CsEr2Cu3Se5 (Cmcm): theory against experiment

Volume. Calculations give 23.38 Å³/atom with r2SCAN and 22.71 Å³/atom with HSEsol. In the lab it is 23.57 Å³/atom (diffraction).